First-principles data

Q: What does PBE give for BaPbGe2O6 (space group No. 123)?
A: The volume is 12.2 Å³/atom.

Q: What does PBEsol give for In (space group Im-3m)?
A: The density of states within about 0.2 eV of the Fermi level is 0.452 states/eV per atom, the mean Fermi velocity is 15.25 10⁵ m/s, the elastic constant C11 is 42.57 GPa, the elastic constant C12 is 44.58 GPa and the elastic constant C44 is 11.31 GPa.

Task: estimate the PBE result for tungsten trisulfide (WS3) (space group No. 113).
Answer: volume 38.4 Å³/atom

Q: What does PBE give for Na2TiWO6 (space group No. 146) (-1.5% uniaxial strain along [11-20])?
A: The lattice constant c is 13.60 Å, the density is 5.352 g/cm³, the mean distance to the nearest neighbour is 1.961 Å, the shortest distance from O to its first shell of neighbours is 1.822 Å, the longest distance from O to its first shell of neighbours is 2.103 Å and the mean transverse strain is 0.529 %.

Q: What does PBEsol give for Mn2SeTe (space group No. 187) (remark: doubtful)?
A: The density of states within about 0.2 eV of the Fermi level is 0.206 states/eV per atom.

Q: What does PBE give for ZnSc2PbO6 (space group No. 187)?
A: The energy of formation is -2.08 eV/atom.

Q: What does PET-OMat-S (machine-learned potential) give for PbZnSeTe (space group No. 160)?
A: The elastic constant C11 is 7.96 GPa, the elastic constant C12 is 62.30 GPa, the elastic constant C13 is 0.77 GPa, the elastic constant C33 is 18.28 GPa and the elastic constant C44 is -40.41 GPa.

Q: What does WC give for Ga7AlP6Sb2 (space group Pm) (remark: doubtful: the gap is so narrow that the bands may be crossed or inverted)?
A: The theoretical band gap is 0.07 eV.

Q: What does LDA give for half-Heusler TiCoAs (remark: doubtful)?
A: The hole mass (harmonic mean over directions) is 1.387 m_e.

Task: estimate the r2SCAN+rVV10 result for Sn5Ge3O8 (space group Cm) (at 1 GPa).
Answer: theoretical band gap 1.56 eV

Q: What does PET-MAD-S 1.6 (machine-learned potential) give for Ge3Si7 (space group No. 44) (+1.6% biaxial strain in the (001) plane)?
A: The energy relative to the unstrained cell is 4.541 meV/atom and the mean in-plane stress, positive in tension is 2.136 GPa.

Task: estimate the PBE result for CoPd2Ni3 (space group Amm2).
Answer: volume 12.5 Å³/atom

Q: What does HSE06@PBE give for K2TaNbO6 (space group No. 123)?
A: The theoretical band gap is 3.47 eV.
Experimentally, KTa0.5Nb0.5O3 (alloy) has a band gap of 3.6 eV.

Q: What does rSCAN give for In2GaAs3 (space group No. 8) (Cm order) (remark: doubtful: it includes the strain energy of another functional's geometry)?
A: The energy of formation is -0.39 eV/atom.

Q: What does PET-OMAD-S (machine-learned potential) give for 2H-CuAlO2 (space group P63/mmc) (remark: without LO-TO splitting)?
A: The top optical phonon is 825 cm-1.
Experimentally, CuAlO2 (rhombohedral delafossite, R-3m) has a highest zone-centre phonon of 767.2 cm⁻¹ (Raman spectroscopy).

Task: estimate the PBE result for enargite Cu3AsS4 (-1% biaxial strain in the (001) plane).
Answer: volume 18.6 Å³/atom
Measurements on unstrained Cu3AsS4 (Pmn21) find a volume of 18.46 Å³/atom (diffraction).

Q: What does PBE give for SrHg2Si2 (space group Imm2) (+2.4% biaxial strain in the (001) plane)?
A: The theoretical band gap is 0.00 eV.

Task: estimate the PBE+U result for BiFeVO5 (space group No. 2).
Answer: volume 14.7 Å³/atom

Q: What does r2SCAN+D3(BJ) give for AuAl (space group No. 221)?
A: The density of states within about 0.2 eV of the Fermi level is 0.299 states/eV per atom, the mean Fermi velocity is 11.73 10⁵ m/s and the energy relative to the Cmmm structure is 19.43 meV/atom.

Q: What does LDA give for In3NSb2 (space group No. 71) (remark: doubtful: it includes the strain energy of another functional's geometry)?
A: The energy of formation is 0.06 eV/atom.

Task: estimate the PET-MAD-S 1.6 (machine-learned potential) result for Ba2NbZrO6 (space group P4/mmm) (+4.5% shear strain between [110] and [001]).
Answer: energy relative to the unstrained cell 7.951 meV/atom and shear stress 3.905 GPa

Q: What does PBEsol give for Mn2HfTiO6 (space group R3) (+0.5% biaxial strain in the (0001) plane)?
A: The net moment is 0.00 μB/atom.

Task: estimate the PBEsol result for TiWCr2C2 (space group P4mm).
Answer: energy of formation -0.34 eV/atom

Task: estimate the PBEsol result for an atomically thin sheet of germanium dibromide (GeBr2).
Answer: ionization energy 6.38 eV

Task: estimate the MS2 result for RhCo (space group R-3m).
Answer: theoretical band gap 0.00 eV

Q: What does PET-MAD-S 1.6 (machine-learned potential) give for thallium lead iodide (TlPbI3) (space group No. 221) (on the lattice of CsPbI3)?
A: The longitudinal speed of sound in a polycrystal is 2.012 km/s, the transverse speed of sound in a polycrystal is 1.002 km/s and the elastic Debye temperature is 90.19 K.

Q: What does r2SCAN+D3(BJ) give for niobium pentabromide (NbBr5) (space group No. 87)?
A: The hole mass (harmonic mean over directions) is 2.016 m_e.

Task: estimate the PET-OMat-S (machine-learned potential) result for ZnCdSeTe (space group No. 25) (-2% uniaxial strain along [010]).
Answer: energy relative to the unstrained cell 1.929 meV/atom and uniaxial stress, positive in tension -1.052 GPa

Q: What does r2SCAN give for InBiNi2O6 (space group No. 146) (remark: doubtful: a missing or small moment may come from starting with too little spin, or none)?
A: The density of states within about 0.2 eV of the Fermi level is 0.442 states/eV per atom.

Task: estimate the r2SCAN result for rhenium hexachloride (ReCl6) (space group No. 148) (at 4 GPa).
Answer: net moment 0.14 μB/atom

Q: What does PBE give for Rh2O3(II)-type indium(III) oxide?
A: The theoretical smallest direct gap is 1.007 eV.
Experiment gives In2O3 (bixbyite, Ia-3) a band gap of 2.93 eV.

Q: What does rigid-ion Morse (force field) give for Ba2TiSnO6 (space group No. 25) (+0.8% uniaxial strain along [001]) (remark: doubtful)?
A: The energy relative to the unstrained cell is 0.463 meV/atom and the uniaxial stress, positive in tension is 1.370 GPa.